YSi2 (yttrium silicide) (P6/mmm) by HSE06 → density of states N(E) averaged over approximately E_F ± 0.4 eV 0.470 states/eV per atom
Mg4La3 (I4/mmm) by r2SCAN → atomic volume 29 Å³ per atom
Ba2CaAg2S4 (barium calcium silver sulfide) (C2/m), (0 1 0) slab, film 6.1 angstroms in thickness by HSE06 → calculated lowest direct bandgap 0.543 eV
2H-NbSe2, tantalum atom occupying a niobium lattice site, on 1 of 8 sublattice sites by rVV10 → density of states N(E) averaged over approximately E_F ± 0.4 eV 0.734 states/eV per atom
K2NaRhF6 (potassium sodium rhodium fluoride) (Fm-3m) by r2SCAN → atomic volume 14 Å³ per atom; vs experimental value: volume = 14.62 Å³/atom (diffraction)
HfAuIn (Cmcm), Zn substituting for Au, 1 in 10 by PET-OMat-S (machine-learned potential) → substitution energy E_sub 0.9 eV
In3GaPAs3 (P3m1), (11-20) surface, 4.2 Å film by PBEsol → γ_surf 0.5 J/m²
MnPt3O8 (manganese platinum oxide), neutral vacancy on the oxygen sublattice (next to 3 Pt) in a sheet, 36-atom supercell by r2SCAN+rVV10 (remark: not the ground state) → total spin moment per cell 9 μ_B, highest spin moment of any atom 2.752 μ_B
BaIrO5 (barium iridium oxide) (P-1), nickel atom occupying an iridium lattice site, on 1 of 4 sublattice sites by PBEsol → density of states N(E) averaged over approximately E_F ± 0.4 eV 0.472 states/eV per atom, near-E_F spin polarization -27.02 %, total spin moment per cell 2.327 μ_B, highest spin moment of any atom 0.581 μ_B
ilmenite-type TiNiO3 by r2SCAN+rVV10 (remark: not the ground state) → net magnetic moment μ 0.4 Bohr magnetons per atom; vs experimental value: saturation moment per atom = 0.446 μB (in a saturating field, 1.5 K, pulsed-field magnetisation)
Ac2SrS2H4 (I4/mmm), neutral strontium-on-actinium antisite, 45-atom supercell by r2SCAN → mean radial displacement of the defect's first coordination shell (positive outward) 0.102 Å, maximum atomic displacement in the host lattice 0.106 Å
PtAu (P4/mmm) by WC → atomic volume 16 Å³ per atom